[PBE0] ordered Cd0.5Zn0.5S in P3m1: computed smallest direct gap = 3.201 eV
[GW (G₀W₀@PBE)] potassium bifluoride in I4/mcm: computed smallest direct gap = 11.59 eV
[GLLB-SC] Sn5ZnO6 in Pmm2, +1% [010] uniaxial strain: computed smallest direct gap = 1.839 eV
[PBEsol+SOC] Na2PdC2 in P-3m1: computed smallest direct gap = 0.767 eV [expt.: smallest direct gap 2.09 eV (powder, diffuse reflectance)]
[GW (G₀W₀@PBE)] α-tungsten trioxide in P4/nmm, (001) in-plane biaxial strain of -1%: computed smallest direct gap = 1.192 eV [expt.: unstrained WO3 (P21/c): smallest direct gap 3.5 eV (direct optical gap, photoelectrochemical)]
[HSE06] Ti3Si3N8 in Pm: computed smallest direct gap = 3.074 eV
[LDA] B2NAs in P-6m2: computed smallest direct gap = 0.393 eV
[PBE0@PBE] CdZnGa4O8 in F-43m: computed smallest direct gap = 4.361 eV
[HSE06@PBE] HfZrO4 in Cmmm: computed smallest direct gap = 5.668 eV
[HSE06] tungsten ditelluride, ultrathin sheet: computed smallest direct gap = 1.680 eV
[HSE03] Al2B3N3P2 in Cm, at 10 GPa: computed smallest direct gap = 2.090 eV
[HSE06@PBE] ordered Mg0.5Zn0.5O in Pm, (010) in-plane biaxial strain of +2%: computed smallest direct gap = 3.271 eV [expt.: Mg0.5Zn0.5O (alloy, P63mc): band gap 4.5 eV (film)]
[HSE06@PBE] WMoS2Te2 in Cm: computed smallest direct gap = 1.501 eV
[GGA-PBEsol] ordered HfSe1.5S0.5, ultrathin sheet: computed smallest direct gap = 0.473 eV
[vdW-DF-C09] B1 lithium chloride: computed smallest direct gap = 6.507 eV [expt.: band gap 9.5 eV (rock-salt, approximate)]
[HSE06@PBE] Mg3SSe2 in Imm2: computed smallest direct gap = 3.575 eV
[mBJ] Sr6CN2Te in P4/mmm, at 3 GPa: computed smallest direct gap = 0.638 eV
[GW (G₀W₀@PBE)] Mg2CdZnO4 in Pm: computed smallest direct gap = 2.410 eV
[PBE0] Ge2N2O in Cmc21, +1.5% biaxial strain in the (001) plane: computed smallest direct gap = 4.604 eV
[HSE06@PBE] Ge3CO8 in C2: computed smallest direct gap = 5.413 eV
[PBE0@PBE] Bi2Te2Se, ultrathin sheet, +1.6% in-plane biaxial strain: computed smallest direct gap = 2.182 eV
[HSE06@PBE] α-AlF3 in R-3c, +1.5% shear strain between [1-100] and [11-20]: computed smallest direct gap = 10.24 eV [expt.: unstrained AlF3 (R-3c): band gap 11.0 eV (approximate value)]
[r²SCAN+D3(BJ)-ATM] ordered Hf0.5Ti0.5S2 in P-3m1: computed smallest direct gap = 0.720 eV
[GGA-PBE] Ba3ZrHf2O9 in P-3m1, on the lattice of Ba3ZrTi2O9: computed smallest direct gap = 3.758 eV